DFT results

Task: estimate the r²SCAN+rVV10 result for Al2GeN4Zn (I-42m).
Answer: atomic volume 10.8 Å³ per atom

Task: estimate the r²SCAN result for AsSnTe3 (R3m).
Answer: atomic volume 30.9 Å³ per atom

Task: estimate the r²SCAN result for HfNiZr2 (Cmcm).
Answer: atomic volume 19.6 Å³ per atom

Task: estimate the PBEsol result for Al3AuTa2 (P63/mmc).
Answer: atomic volume 15.6 Å³ per atom

Q: What does r²SCAN give for CoGe2Sc2 (C2/m)?
A: The atomic volume is 17.0 Å³ per atom.

Task: estimate the r²SCAN result for 2H-AgAlO2.
Answer: atomic volume 11.0 Å³ per atom
In experiments on it, the volume is 11.09 Å³/atom (diffraction).

Q: What does r²SCAN give for BFe4Tb (P6/mmm)?
A: The atomic volume is 13.1 Å³ per atom.

Task: estimate the r²SCAN result for BCuHg2S4 (I-4).
Answer: atomic volume 19.2 Å³ per atom

Q: What does r²SCAN give for Ag2GeHgS3Se (Cm)?
A: The atomic volume is 23.9 Å³ per atom.

Q: What does vdW-DF-cx give for Ge2Te3 (R-3m)?
A: The atomic volume is 26.6 Å³ per atom.

Task: estimate the r²SCAN result for B4Mg3Mn5O16 (P1).
Answer: atomic volume 9.8 Å³ per atom

Task: estimate the r²SCAN result for HfN3Zr5 (Cmmm).
Answer: atomic volume 16.0 Å³ per atom

Q: What does HSE06 give for CdCuGaS3 (Cm)?
A: The atomic volume is 21.0 Å³ per atom.

Q: What does r²SCAN give for GaHf3N (Cmcm)?
A: The atomic volume is 16.3 Å³ per atom.

Q: What does r²SCAN+U give for Cu3FeLa2O10Sr2 (Pbam)?
A: The atomic volume is 12.6 Å³ per atom.

Q: What does r²SCAN+rVV10 give for La4Cu2O (I4/mmm)?
A: The atomic volume is 25.2 Å³ per atom.

Task: estimate the r²SCAN result for orthorhombic perovskite GaLaO3.
Answer: atomic volume 11.8 Å³ per atom
As measured, it has a volume of 11.78 Å³/atom (diffraction).

Q: What does HSE06 give for FNa3Te (Pm-3m)?
A: The atomic volume is 20.6 Å³ per atom.

Task: estimate the B3LYP result for BaO3Pb (Imma).
Answer: atomic volume 16.2 Å³ per atom
When BaO3Pb (Imma) is measured, the volume is 15.44 Å³/atom (diffraction).

Q: What does r²SCAN give for Ga3AlN4 (P3m1)?
A: The atomic volume is 11.1 Å³ per atom.

Q: What does r²SCAN+rVV10 give for ordered ZnGeAs0.5P1.5 (C2)?
A: The atomic volume is 20.3 Å³ per atom.

Q: What does r²SCAN+U give for zinc-blende CoO?
A: The atomic volume is 11.9 Å³ per atom.
In the lab, CoO (Fm-3m) shows a volume of 9.65 Å³/atom (diffraction).

Task: estimate the HSE06 result for Ca3In2O6 (Pmc21).
Answer: atomic volume 13.3 Å³ per atom

Q: What does r²SCAN+D4 give for STeTi (P3m1)?
A: The atomic volume is 23.7 Å³ per atom.